First-principles data

Within HSE06, Cs2Zn3SnP4 (Ibam) is found to have a computed min. direct gap of 1.03 eV and a computed band gap including spin-orbit coupling of 0.92 eV.
Within G₀W₀@r2SCAN (with r2SCAN's spin-orbit coupling added), Ba2TaN3 (C2/c) is found to have a minimum vertical band gap from one-shot GW with spin-orbit coupling of 3.14 eV and a computed G0W0+SOC direct–fundamental gap difference of 0.00 eV.
Zr2TiN3 (Immm) was studied in r2SCAN, where its formation enthalpy equals -1.89 eV/atom.
BaDy2NiO5 (Immm) was studied in r2SCAN+U, where its cell volume per atom equals 13.6 Å³ per atom. When BaDy2NiO5 (Immm) is measured, the volume is 13.75 Å³/atom (diffraction).
Within HSE06, BaCa(O2)2 (P-1) is found to have a computed min. direct gap of 4.60 eV.
Within r2SCAN, monoclinic HfMo2O8 (C2/c) is found to have an energy of the self-trapped hole level above the valence band maximum of 1.73 eV, a hole self-trapping energy of 0.54 eV and a depth of the small hole polaron state localised on oxygen of 1.73 eV.
Within r2SCAN, sulvanite-type Cu3TaS4 (P-43m) is found to have a ΔE for the lowest-energy site swap of two unlike atoms of 3.41 eV.
La2Cu4Ge3As (P4mm) was studied in r2SCAN, where its formation enthalpy equals -0.64 eV/atom.
Within r2SCAN, Ir2In5 (P63/mmc) is found to have a volumetric mass density of 11.30 g cm⁻³, an energy above the lowest-energy combination of other phases of 62 meV per atom, a cohesive energy per atom of 3.95 eV/atom and an electronic DOS g(EF) of 0.11 per eV per atom.
Ag2CdSiS4 (I-42m) was studied in HSE06 with spin-orbit coupling, where its spin splitting at the bottom of the conduction band with the HSE06 hybrid functional equals 0.000 meV, its HSE06 k-linear spin-splitting coefficient at the CBM equals 0.03 eV Å, its Rashba-like share of the spin pattern at the bottom of the conduction band (HSE06 hybrid functional) equals 0.00 %, its valence-band-edge valley splitting calculated with HSE06 equals 0.000 meV and its difference between the minimum direct gap and the fundamental gap (HSE06+SOC) equals 0.15 eV.
Within r2SCAN, FeNi4 (Cmmm) (elements: metals) is found to have a ΔE for the lowest-energy site swap of two unlike atoms of 0.37 eV.
Within r2SCAN+rVV10, Sr2GaSi (Amm2) is found to have a bulk elastic modulus of 41 GPa.
The (110) surface of Ag2BeSnTe4 (I-42m) was studied in r2SCAN+rVV10, where its γ_surf equals 0.43 J m-2.
Within r2SCAN, a (100) slab of La32AsN31 (Pm-3m) is found to have a γ_surf of 0.57 J m-2.
Ca48SnGe7O64 (Fm-3m) was studied in r2SCAN, where its formation enthalpy equals -2.96 eV/atom.
InSb2Te (P4/mmm) was studied in r2SCAN+rVV10, where its net magnetic moment μ equals 0.00 μ_B/atom.
Al2TeSe (P-6m2) was studied in r2SCAN+rVV10, where its computed bandgap equals 1.19 eV.
Ba2SrIr (Immm) was studied in r2SCAN+rVV10, where its shear modulus of elasticity equals 9 GPa and its elastic modulus equals 23 GPa.
Within an optimally tuned hybrid (PBE-based), Li2O (Fm-3m) is found to have a computed smallest vertical gap minus fundamental gap at the optimally tuned hybrid level of 0.56 eV, a SR exact-exchange weight from optimal tuning of 34.9 % and a spread Ω of the Wannier function used in the optimal tuning of 0.92 Å².
TaGa2 (P6222) was studied in r2SCAN, where its net magnetic moment μ equals 0.00 μ_B/atom.
Within r2SCAN, the fluorine interstitial (F_i) in Cu3SbTe4 (I-42m) is found to have a binding energy for single-F insertion of 2.32 eV, a partial atomic volume of a single added F atom of 3.9 Å³ and a difference in total cell magnetic moment (with minus without one interstitial F atom) of 0.00 μ_B.
Within RPBE, a (101) slab of Sc3AsS (Pnma) is found to have an energy of hydrogen adsorption with the revised Perdew–Burke–Ernzerhof (RPBE) functional of -1.08 eV, an energy of adsorption of CH3 (GGA-RPBE) of -0.18 eV and an E_ads(H) − E_ads(CH3) (RPBE) of -0.90 eV.
A (11-20) slab of ZnO was studied in r2SCAN+rVV10, where its semi-local DFT ionization potential (IP) equals 6.21 eV and its electron affinity (semilocal DFT) equals 5.02 eV. In the lab, it shows an electron affinity of 4.38 eV ((11-20) face). In the lab, ZnO (P63mc) shows an ionisation energy of 7.82 eV (photothreshold).
Within r2SCAN+rVV10, HfTeSe4 (P2/m) is found to have a bulk elastic modulus of 32 GPa.
Within r2SCAN, Ta8Rh (R-3) is found to have a shear modulus of elasticity of 64 GPa and an elastic modulus of 176 GPa.
A (001) slab of Ba2BiInSe5 (Cmc21) was studied in r2SCAN+rVV10, where its γ_surf equals 0.72 J m-2.
Mg2In2Se4S (P-3m1) was studied in HSE06, where its cell volume per atom equals 26.2 Å³ per atom.
Within r2SCAN, Cu2ZnGeSe2S2 (C2) is found to have a formation enthalpy of -0.49 eV/atom.
Within r2SCAN+rVV10, a (31-1) slab of Th4Ge3N2 (C2/m) is found to have a γ_surf of 1.12 J m-2.
Within PET-MAD, on structures that it relaxed and DFT didn't, a (211) slab of Zr4PtGa (I422) (remark: on the ZrPt side of (211), O next to Zr, H to Pt and Zr) is found to have a H2O dissociation final-state energy EFS (adjacent fragments, ML potential energies and geometries) of -3.35 eV.
La2RhSi (Amm2) was studied in r2SCAN, where its shear modulus of elasticity equals 14 GPa and its elastic modulus equals 38 GPa.
Within r2SCAN, TiCu3 (Pmmn) is found to have a formation enthalpy of -0.10 eV/atom.